DFT results

We ran r2SCAN on ruthenium diarsenide (RuAs<sub>2</sub>) (space group Pnnm, no. 58) (on the lattice of RuP2) and found that its lowest optical phonon frequency at Γ (imaginary shown as negative) is 145.4 cm-1.

When a freestanding sheet of BiSb<sub>5</sub>Se<sub>3</sub>Te<sub>6</sub> (+1.5% uniaxial strain along a shortest lattice vector, other dimensions held) is calculated with revPBE+D3(BJ), the m<sub>e</sub>* is 0.10 m0.

Experiment gives unstrained CsMnI3 (P63/mmc) an ordered moment of 3.7 μB (powder, for Mn, neutron diffraction). We ran LDA on CsMnI3 (space group P63/mmc) (+2% biaxial strain in the (0001) plane) and found that its max. atomic spin moment m<sub>s</sub> is 4.699 Bohr magnetons.

We ran PBE on CsW<sub>2</sub>N<sub>6</sub> (space group Fd-3m, no. 227) (at 7.5 GPa) and found that its volume per atom is 16 Å^3/atom.

When MgTaNbO<sub>6</sub> (space group P-42<sub>1</sub>m, no. 113) (+3% biaxial strain in the (100) plane) is calculated with PBEsol, the computed band gap is 2.3 eV.

When orthorhombic calcium bromide is calculated with GW (G₀W₀@LDA), the computed band gap is 6.8 eV.

When InAlAsSb (space group R3m, no. 160) (on the lattice of InGaAsSb) is calculated with LDA, the shear modulus (VRH average) is 30.02 GPa, the Hill-averaged Young's modulus is 77.08 GPa, the second-order elastic constant C<sub>11</sub> is 106.0 GPa, the second-order elastic constant C<sub>12</sub> is 39.34 GPa, the second-order elastic constant C<sub>13</sub> is 32.76 GPa and the second-order elastic constant C<sub>33</sub> is 112.6 GPa.

We ran SevenNet-0 (machine-learned potential) on ScGaTa<sub>2</sub>O<sub>8</sub> (space group Imm2, no. 44) (remark: without LO-TO splitting) and found that its highest phonon wavenumber at q = 0 (without LO–TO splitting) is 806 cm-1.